Calculated properties

| crystal | symmetry | case | functional | remark | result | measured |
|---|---|---|---|---|---|---|
| ordered Hg0.5Mg0.5S | P3m1 | +2% strain applied along the [0001] axis | DFT (PBE) | doubtful | mean high-frequency relative permittivity 6.602; static refractive index n(0) averaged over directions 2.569 | - |
| SnRb2BrClI4 | I4mm | - | DFT (r2SCAN) | doubtful | direction-averaged hole mass mh (harmonic mean) 0.838 m₀ | - |
| CoFeLa2O6 | C2/c | - | DFT (PBEsol) | - | mass per unit volume 7.321 g/cm3; mean NN distance 2.014 angstrom; lattice parameter along the a axis 7.646 angstrom; lattice constant b 7.594 angstrom; c 7.635 angstrom; β (conventional cell) 90.84 degrees | - |
| CdPbS2O6 | Pm | - | DFT (PBEsol) | doubtful | minimum first-shell distance around Cd 2.377 angstrom | - |
| Co6HfGe4Si2 | P-6m2 | - | vdW-DF-cx | - | formation energy from the elements -0.43 eV/atom | - |
| Al5Ni | C2/m | - | MACE-MPA-0 (machine-learned potential) | - | formation energy from the elements -0.13 eV/atom | - |
| MgSnO2 | P21/m | - | DFT (PBEsol) | - | lattice parameter along the a axis 4.991 angstrom; lattice constant b 3.517 angstrom; c 7.473 angstrom; mass per unit volume 4.553 g/cm3; mean NN distance 2.036 angstrom; β (conventional cell) 103.3 degrees | - |
| ordered In0.4Al0.6P | Imm2 | +2% biaxial strain in (100), no Poisson relaxation | PET-OMAD-S+D3(BJ) (machine-learned potential) | - | ΔE vs. the undeformed cell 9.785 meV per atom; average in-plane stress (σxx + σyy)/2 (tensile > 0) 3.485 GPa | - |
| NbTiCN | P3m1 | - | PET-OMat-S (machine-learned potential) | - | stiffness matrix element C44 52.33 GPa; polycrystalline Poisson's ratio ν (Hill average) 0.310; longitudinal wave velocity of the polycrystalline aggregate 7.887 km s⁻¹; polycrystalline shear wave velocity 4.137 km s⁻¹; θD from elastic constants 621.3 K | NbTiCN (alloy, Fm-3m): Poisson's ratio 0.22 (sound velocity) |
| monoclinic GaAlO3 | C2/m | - | SevenNet-l3i5 (machine-learned potential) | - | mean atomic volume 10.4 A^3/atom | - |
| SnCuNi2 | Pmm2 | - | MACE-MPA-0 (machine-learned potential) | - | mean atomic volume 13.3 A^3/atom | SnCuNi2 (Fm-3m): volume 13.05 Å³/atom (diffraction) |
| ordered In0.375Ga0.625Sb | Pm | +1% strain along [001], no Poisson relaxation | DFT (PBE) | - | mean NN distance 2.732 angstrom; minimum first-shell distance around Ga 2.680 angstrom; largest Ga–ligand distance in the first coordination shell 2.766 angstrom | - |
| InCu | P3m1 | - | PET-MAD-S 1.6 (machine-learned potential) | doubtful: it relaxed to a cell whose proportions differ from the given one's by over 8% | mean atomic volume 18.3 A^3/atom | - |
| NiReGe | F-43m | - | DFT (PBEsol) | - | calculated bandgap 0.00 eV | - |
| ordered Sn0.5Ge0.5Se2 | P-1 | - | DFT (LDA) | - | calculated bandgap 0.00 eV | - |
| Al2PAs | Pmn21 | - | PET-OMat-S (machine-learned potential) | - | θD from elastic constants 444.8 K | - |
| WTiHfC | P-6m2 | - | MACE-MPA-0 (machine-learned potential) | - | Hill shear modulus 57.90 GPa; E_VRH 156.9 GPa; stiffness matrix element C11 272.2 GPa; stiffness matrix element C12 183.8 GPa; stiffness matrix element C13 108.0 GPa; stiffness matrix element C33 287.7 GPa | - |
| Al4CdMgO8 | F-43m | - | DFT (PBE) | - | mass per unit volume 4.277 g/cm3; mean NN distance 1.960 angstrom; lattice parameter along the a axis 8.333 angstrom; mean Mg-site bond distance (CN = 4) 2.009 angstrom | - |
| GaAlNP | P3m1 | - | DFT (PBEsol) | - | K0 110 GPa | - |
| K3TeF | Pm-3m | biaxially strained by -1.2% in the (001) plane | DFT (PBE) | - | calculated bandgap 2.62 eV | - |
| InHgCs2Br6 | P4/mmm | - | WC | doubtful | mean density of states in a window of roughly ±0.2 eV centred on EF 0.107 states/eV per atom | - |
| Li8HfO6 | R-3 | +0.8% biaxial strain in the (0001) plane | MACE-MPA-0 (machine-learned potential) | - | mean atomic volume 9.2 A^3/atom | - |
| fresnoite (TiBa2Si2O8) | - | biaxially strained by +4.5% in the (001) plane | DFT (PBE) | - | direction-averaged hole mass mh (harmonic mean) 2.705 m₀; ΔE vs. the undeformed cell 39.04 meV per atom; average in-plane stress (σxx + σyy)/2 (tensile > 0) 8.995 GPa | - |
| KBiNb2O6 | P4/mmm | at 5 GPa | PET-MAD-S 1.6 (machine-learned potential) | - | mean atomic volume 12.7 A^3/atom | - |